Computed values

When tetragonal intermetallic HgCd₄ (space group #139) is calculated with r2SCAN, the net moment is 0.00 μB/atom. We ran r2SCAN on orthorhombic vanadium rhenium oxide VReO₄ (space group #65) and found that its net moment is 0.00 μB/atom. When rhombohedral KZn₄Sb₃O₁₂ (space group #146) is calculated with HSE06, the net moment is 0.00 μB/atom. When tetragonal La₂Hf₂O₅S₂ (space group #139) is calculated with r2SCAN, the net moment is 0.00 μB/atom. When Ca4Ta2O9 (space group P21/c) is calculated with HSE06, the net moment is 0.00 μB/atom. We ran r2SCAN+rVV10 on TlAlTe2 (space group I4/mcm) and found that its net moment is 0.00 μB/atom. We ran r2SCAN+rVV10 on tetragonal tin silicide SnSi₃ (space group #115) and found that its net moment is 0.00 μB/atom. When monoclinic CsW(PO₄)₂ (space group #12) is calculated with r2SCAN (remark: the magnetic order is undecided), the net moment is 0.08 μB/atom. We ran r2SCAN on tetragonal intermetallic MnGaAl (space group #129) and found that its net moment is 0.00 μB/atom. We ran r2SCANh on monoclinic NiAlTeO₆ (space group #7) (remark: the magnetic order is undecided) and found that its net moment is 0.00 μB/atom. When monoclinic intermetallic Pr₂Ni (space group #12) is calculated with r2SCAN (remark: 4f moments left out), the net moment is 0.00 μB/atom. We ran PBEsol on BaSrNbSiO6 (space group F-43m) (remark: the magnetic order is undecided) and found that its net moment is 0.10 μB/atom. We ran r2SCAN+U on orthorhombic copper vanadium oxide Cu₃VO₆ (space group #36) and found that its net moment is 0.00 μB/atom. We ran r2SCAN on cubic titanium niobium nitride TiNb₃N₄ (space group #221) and found that its net moment is 0.00 μB/atom. We ran r2SCAN on hexagonal hafnium manganese germanide Hf₂Mn₃Ge (space group #194) and found that its net moment is 0.00 μB/atom. When monoclinic ytterbium copper tungsten oxide YbCuW₂O₈ (space group #13) is calculated with r2SCAN+U (remark: the magnetic order is undecided), the net moment is 0.08 μB/atom. We ran r2SCAN on monoclinic Zr₂Se₂S (space group #12) and found that its net moment is 0.00 μB/atom. We ran r2SCAN on orthorhombic intermetallic Ti₃Ga₂Al₃ (space group #47) and found that its net moment is 0.00 μB/atom. We ran r2SCAN on tetragonal scandium indium sulfide ScInS₃ (space group #141) and found that its net moment is 0.00 μB/atom. When rhombohedral Bi₃SbTe₆ (space group #166) is calculated with r2SCAN+rVV10, the net moment is 0.00 μB/atom. When hexagonal lithium cobalt niobium oxide Li₂Co₃NbO₈ (space group #186) is calculated with r2SCAN+U, the net moment is 0.00 μB/atom. When monoclinic intermetallic Fe₃Ga₄ (space group #12) is calculated with r2SCAN, the net moment is 0.00 μB/atom. Measurements on Fe3Ga4 (C2/m) find a net moment of 0.643 μB/atom (at a low temperature, from the saturation magnetisation, on a single crystal). When monoclinic manganese oxide Mn₅O₈ (space group #12) is calculated with r2SCAN+rVV10, the net moment is 0.00 μB/atom. When tetragonal zinc beryllium sulfide Zn₄BeS₅ (space group #82) is calculated with HSE06, the net moment is 0.00 μB/atom. When wurtzite mercury telluride is calculated with r2SCAN+rVV10, the net moment is 0.00 μB/atom. When orthorhombic CuInTeS (space group #24) is calculated with HSE06+D3, the net moment is 0.00 μB/atom. When tetragonal intermetallic MnFeCo₂ (space group #123) is calculated with r2SCAN, the net moment is 2.27 μB/atom. We ran r2SCAN on orthorhombic potassium copper phosphide K₂CuP (space group #63) and found that its net moment is 0.00 μB/atom. When tetragonal magnesium indium tin arsenide MgIn₂SnAs₄ (space group #121) is calculated with r2SCAN+rVV10, the net moment is 0.00 μB/atom. We ran r2SCAN+rVV10 on orthorhombic cadmium diarsenide (space group #33) and found that its net moment is 0.00 μB/atom. We ran HSE06 on Zn4OSe3 (space group P-43m) and found that its net moment is 0.00 μB/atom. We ran r2SCAN on GaAl2N3 (space group Cm) and found that its net moment is 0.00 μB/atom.